Formula; Space group; System; Method; Remark; Result; experiment
In4PAs2Sb; P3m1; neutral As-on-Sb antisite, 32-atom cell, from the pure elements; PBE; doubtful: it includes the strain energy of another functional's geometry; formation enthalpy -0.53 eV; -
aluminum nitride(110) surface; F-43m; 9.3 Å film; PBE0@PBE; -; CBM depth below vacuum 2.33 eV; AlN (phase not stated): electron affinity 1.9 eV (clean surface, approximate)
rock-salt lanthanum antimonide; -; -; r2SCAN; doubtful: it includes the strain energy of another functional's geometry; enthalpy of formation -1.52 eV/atom; formation enthalpy -261.1 kJ/mol, or -1.353 eV/atom (300 K, direct-reaction isoperibol calorimetry)
FeCo2Ni(110) surface; P4/mmm; 5.2 Å film; PBEsol; -; magnetic moment per atom 1.73 Bohr magnetons per atom; -
rutile titanium dioxide(100) surface; P42/mnm; 7.0 Å film; WC; -; CBM depth below vacuum 5.88 eV; TiO2 (rutile, P42/mnm): electron affinity 3.9 eV (approximate)
Au2Cu; P-3m1; neutral Au vacancy defect, 27-atom cell, Au-rich; PBEsol; doubtful: it includes the strain energy of another functional's geometry; formation enthalpy 1.60 eV; -
AlNbO4; I-4m2; -; r2SCAN; -; "cell length a 3.803 Å; lattice constant c 9.462 Å; volumetric mass density 4.462 g/cm^3; average distance from each atom to its closest neighbor 1.924 Å; mean Al–neighbor distance (6 nearest neighbors) 1.926 Å"; -
ZnSnP2; P-4m2; Si substituting for P, 1 in 16; r2SCAN+D3(BJ); doubtful; substitutional energy 1.69 eV; -
In2AlAs2Sb(100) surface; Imm2; 6.5 Å film; r2SCAN; -; "average distance from each atom to its closest neighbor 2.590 Å; geometric slab thickness excluding atomic radii 5.086 Å; separation of the closest pair of atoms 2.445 Å"; -
PtPdGeSi; P21/m; -; r2SCAN; doubtful: it includes the strain energy of another functional's geometry; enthalpy of formation -0.53 eV/atom; -
ordered MoAs1.5P0.5; Cm; -; LAK; doubtful: it includes the strain energy of another functional's geometry; enthalpy of formation -0.21 eV/atom; -
Cu2InAlO4(010) surface; C2/m; 4.6 Å film; PBEsol; -; surface formation energy 1.09 J/m2; -
MnFeGe2; P21; -; PBEsol; -; "cell length a 4.648 Å; b 4.656 Å; lattice constant c 4.654 Å; volumetric mass density 8.443 g/cm^3; average distance from each atom to its closest neighbor 2.367 Å; conventional unit-cell parameter β 90.27 °"; -
YNi2Si2(100) surface; I4/mmm; 6.0 Å film; r2SCAN; doubtful: it includes the strain energy of another functional's geometry; surface formation energy 1.94 J/m2; -
cesium zirconium iodide; Fm-3m; -; HSE06@PBE; -; theoretical bandgap 3.01 eV; -
ordered Hf2Al0.75Ga0.25; P422; -; AM05; -; electronic density of states near the Fermi level (within about 0.4 eV) 0.978 states/eV per atom; -
InGaAl2Sb4; P-4m2; -; MACE-MPA-0+D3(BJ) (machine-learned potential); -; K0 55 GPa; -
Ti3VSi4; Pmmm; -; optB88-vdW; -; electronic density of states near the Fermi level (within about 0.4 eV) 0.642 states/eV per atom; -
fluorite-type cobalt disilicide(111) surface; Fm-3m; 12.3 Å film; PBE; -; E_vac − EF 5.00 eV; CoSi2 (Fm-3m): work function 4.62 eV (polycrystal)
Mg2Cd6S3Se5; Cm; -; PBE; -; enthalpy of formation -0.79 eV/atom; -
rhombohedral AgBiSe2; R-3m; -; PBEsol; -; V/N 23.8 Å3/atom; volume 24.77 Å³/atom (diffraction)
ordered Sb2Se1.5Te1.5(010) surface; C2/m; 4.1 Å film; PBEsol; -; theoretical bandgap 1.08 eV; bulk Sb2Se1.5Te1.5 (alloy): optical gap 0.09 eV (optical properties)
carbon; I41/amd; neutral O at an interstitial site, under -1% of biaxial strain in the (001) plane, 32-atom cell, from the pure elements; PBEsol; -; formation enthalpy 8.04 eV; -
ordered InSe0.5S0.5; R3m; 2D sheet, 3 layers; PBE+D3(BJ); doubtful; ionization potential 5.45 eV; -
Bi2Sb2Se3TeS2; Cm; -; PBE+D3(BJ); -; V/N 27.4 Å3/atom; -
Au2O3; Fdd2; (010) surface, 12.8 Å film; r2SCAN; -; CBM depth below vacuum 6.28 eV; -
GaAlSb2; P3m1; (11-20) surface, 8.8 Å film; BLYP+D3; -; surface formation energy 0.59 J/m2; -
IGZO; R3m; Cd on the Zn site, 1 in 7; PW91; doubtful: it includes the strain energy of another functional's geometry; substitutional energy 1.02 eV; -
YInAl6O12; P1; -; PBE; doubtful; direction-averaged hole mass mh (harmonic mean) 3.464 mₑ; -
trigonal lithium niobate; -; Hg on the Li site, 1 in 8; PBEsol; -; "cell length a 5.219 Å; lattice constant c 13.83 Å; doped-site bond distance d_avg, averaged over the 6 nearest neighbours 2.442 Å; relative change in volume per atom 3.345 %"; -
Y2TaNbO8; C2; Hf on the Y site (site 2 of 2), 1 in 4; revPBE; -; "M_tot per cell 1 Bohr magnetons; max. atomic spin moment ms 0.180 Bohr magnetons"; -
Ga3AlN3As; P3m1; neutral N vacancy (site 3 of 6), 48-atom cell; PBEsol; -; "mean outward displacement of first-shell atoms from the defect site -0.079 Å; largest atomic shift in the host crystal 0.201 Å"; -